Calculated properties

With DFT (PBE), we obtain for monoclinic KClO3 (P21/m) a volume of 18.9 Å³ per atom. Experiment gives it a volume of 17.05 Å³/atom (diffraction).
With r2SCAN meta-GGA, we obtain for EuSi (Cmcm) a bulk modulus of 54 GPa.
With r²SCAN+U, we obtain for NaO6V3 (Cmcm) (remark: the magnetic order is undecided) a net magnetic moment of 0.40 μB per atom.
Calculations on LuRh3C (Pm-3m) with r2SCAN meta-GGA yield a formation energy of -0.58 eV per atom.